First-principles data

When ErMgGa (P-62m) is calculated with r²SCAN, the volume is 21.8 Å³/atom.
We ran r²SCAN on Li2CN2 (I4/mmm) and found that its volume is 11.6 Å³/atom. In the lab, it shows a volume of 11.78 Å³/atom (diffraction).
We ran r²SCAN on CsPb7 (R-3m) and found that its volume is 37.4 Å³/atom.
We ran r²SCAN on Tc4MnFeGe2 (P4/mmm) and found that its volume is 13.5 Å³/atom.
When NaF3 (R-3m) is calculated with r²SCAN, the volume is 15.2 Å³/atom.
We ran r²SCAN on Mo5B4C (P-4m2) and found that its volume is 10.4 Å³/atom.
We ran GGA-PBE on V4CuAsN2 (P-6m2) and found that its volume is 11.6 Å³/atom.
When Sr2Hg (I4/mmm) is calculated with r²SCAN, the volume is 39.1 Å³/atom.
We ran r2SCAN+rVV10 on SrIn2C4 (P6/mmm) and found that its volume is 18.3 Å³/atom.
When Ra2AcTaO6 (R-3) is calculated with r²SCAN, the volume is 17.4 Å³/atom.
When CsHfF5 (P4/m) is calculated with r2SCAN+rVV10, the volume is 20.2 Å³/atom.
When MgPdBe4 (F-43m) is calculated with r2SCAN+rVV10, the volume is 10.3 Å³/atom.